Q: What does MACE-MPA-0 (machine-learned potential) give for W2AlC (P63/mmc) (+2.25% shear strain between [11-20] and [0001])?
A: The strain energy is 2.721 meV per atom and the tangential stress is 2.908 GPa.

Task: estimate the DFT-r2SCAN result for Re4Fe2PtNi3 (P4mm, no. 99).
Answer: N(E) within ~0.2 eV of EF 0.835 states/eV per atom, spin polarization P close to the Fermi level 10.69 % and maximum local spin moment 2.677 μ_B

Q: What does DFT-r2SCAN give for RhCu7 (Fm-3m, no. 225) (-1% equibiaxial strain in (001))?
A: The V/N is 11.8 Å^3/atom.

Task: estimate the DFT-r2SCAN result for Ba3As2P (P-62m, no. 189).
Answer: V/N 35.3 Å^3/atom

In experiments on Bi2S3 (Pnma), the smallest direct gap is 1.7 eV (electrodeposited film).
Q: What does HSE06+D3(BJ) give for bismuthinite (Bi2S3)?
A: The calculated lowest direct band-gap energy E_dir is 2.061 eV.

Q: What does DD-r²SCANH give for C10H10Cl2CdN6O2 (P-1, no. 2)?
A: The calculated bandgap is 5.48 eV.

Task: estimate the DFT-PBEsol result for VNb2Mo4 (R3m, no. 160).
Answer: formation enthalpy 0.31 eV/atom

Q: What does r²SCAN+rVV10 give for CO2 phase I (uniaxial [110] strain of +3%, laterally clamped)?
A: The hole effective mass mh* harmonically averaged over directions is 5.393 m_e.

When NaCl (Fm-3m) is measured, the electronic permittivity is 2.2 and the refractive index is 1.52 (rock salt, at 2000 nm).
Q: What does DFT-PBEsol give for B1 NaCl?
A: The one-third of the trace of the high-frequency dielectric tensor is 2.570, the directionally averaged long-wavelength refractive index is 1.603 and the birefringence Δn (ne − no) is 0.000.

Task: estimate the DFT-PBEsol result for InAlAs2 (P3m1, no. 156) (in the unit cell of InAlP2) (remark: without LO-TO splitting).
Answer: highest optical phonon frequency at Γ 400 cm⁻¹

In experiments on C8H4N2S2 (P21/c) at ambient pressure, the volume is 11.69 Å³/atom (153 K, diffraction).
Task: estimate the r²SCAN+D3(BJ) result for C8H4N2S2 (P21/c, no. 14) (at a pressure of 3 GPa).
Answer: V/N 10.0 Å^3/atom

Q: What does DFT-r2SCAN give for BaBi2 (Fd-3m)?
A: The density ρ is 8.380 g/cm³, the average nearest-neighbor distance ⟨dNN⟩ is 3.583 Å, the lattice parameter a is 9.584 Å and the minimum nearest-neighbour distance for Bi is 3.388 Å.

Q: What does r²SCAN+D3(BJ) give for C2H8IN (C2/m, no. 12) (at a pressure of 4.5 GPa) (remark: doubtful)?
A: The hole effective mass mh* harmonically averaged over directions is 2.067 m_e.

Q: What does r²SCAN+D3(BJ) give for hcp Ar (P63/mmc)?
A: The V/N is 37.2 Å^3/atom.

Q: What does DFT-HSE06 give for Ge2Bi2Te5 (P1, no. 1) (P1 chemical order, 44% hetero-pairs)?
A: The V/N is 32.9 Å^3/atom.

Q: What does vdW-DF-cx give for TiNbN2 (P4/mmm, no. 123) (-1.6% equibiaxial strain in (001)) (remark: doubtful)?
A: The strain energy is 12.65 meV per atom.

Task: estimate the DFT-HSE06 result for HgSc2Zr (P4/mmm, no. 123) (remark: doubtful: it includes the strain energy of another functional's geometry).
Answer: formation enthalpy -0.28 eV/atom

Task: estimate the EAM (force field) result for Co6Cu2FeNi (Amm2, no. 38) (remark: without LO-TO splitting).
Answer: highest optical phonon frequency at Γ 306 cm⁻¹

Q: What does HLE17 give for Al5Sb3Se3 (Pmm2, no. 25) (uniaxial strain ∥ [010]: +1.6%)?
A: The calculated bandgap is 1.42 eV.

Task: estimate the DFT-PBEsol result for Hf3Sc3Ru4Ir2 (P4/mmm, no. 123) (remark: without LO-TO splitting).
Answer: highest optical phonon frequency at Γ 301 cm⁻¹

Q: What does DFT (LDA) give for InAl5Sb6 (Pm, no. 6) (under biaxial strain of +1% in the (001) plane, other dimensions fixed) (remark: doubtful: the result may have an error that comes from the set-up or the analysis)?
A: The CBM effective mass is 0.15 m_e.

Q: What does DFT-PBEsol give for K2ZrTiO6 (Cm, no. 8)?
A: The CBM effective mass is 1.40 m_e.

Task: estimate the r²SCAN+rVV10 result for a sheet of Nb2S2SeTe (remark: doubtful: it includes the strain energy of another functional's geometry).
Answer: formation enthalpy -0.94 eV/atom

Q: What does DFT-r2SCAN give for Ni2AgCu5 (C2/m, no. 12) (uniaxial strain ∥ [001]: +3%)?
A: The V/N is 12.1 Å^3/atom.